Computed values

Q: What does GGA-PBE give for CeMg₅As₄ [C2/m]?
A: The density is 4.04 g/cm³, the energy above competing phases is 50 meV/atom, the cohesive energy is 3.08 eV/atom and the states at Fermi level is 0.68 per eV per atom.

Task: estimate the r²SCAN result for a (112)-oriented surface of YPd₂ [Imma].
Answer: work function 3.79 eV

Task: estimate the r²SCAN result for ReO2 [Pbcn].
Answer: volume 10.4 Å³ per atom
Experimentally, it has a volume of 10.41 Å³/atom (diffraction).

Task: estimate the r²SCAN result for Na3RhH6 [P21/c] (remark: the crystal is unstable).
Answer: energy to give off H2 1.31 eV per molecule

Q: What does r²SCAN give for Fe₅CoGa₂ [P4/mmm]?
A: The magnetic moment is 1.77 μB per atom.

Q: What does HSEsol give for LaLuGe₂Cl₁₄ [P3]?
A: The formation energy is -1.68 eV per atom.

Q: What does GGA-PBE give for NaFe₄Sb₁₂ [Im3̄]?
A: The volume is 23.0 Å³ per atom.

Q: What does DD-RSH-CAM give for Li4SiO4 [Cm]?
A: The calculated excess of the least direct gap over the band gap by DD-RSH-CAM is 0.57 eV.

Q: What does r²SCAN give for YbCu₂O₂ [I4₁/amd]?
A: The formation energy is -1.50 eV per atom.

Q: What does r²SCAN+rVV10 give for Dy₃SnC [Pm3̄m] (remark: 4f moments left out)?
A: The magnetic moment is 0.00 μB per atom.

Q: What does r²SCAN give for OsNF₂ [Cc]?
A: The magnetic moment is 0.00 μB per atom.

Task: estimate the r²SCAN result for IrTe₃ [R3̄c].
Answer: calculated band gap 0.00 eV

Task: estimate the r²SCAN+U result for Li₃FeMoO₅ [P2₁].
Answer: calculated band gap 1.51 eV

Q: What does HSE give for Tl₂CdF₄ [C2/m]?
A: The calculated least direct gap is 4.41 eV.

Q: What does HSE give for IrTeBr [P6₃mc]?
A: The calculated band gap is 2.16 eV.

Task: estimate the r²SCAN result for VRuPd2 [P4/mmm].
Answer: magnetic moment 0.00 μB per atom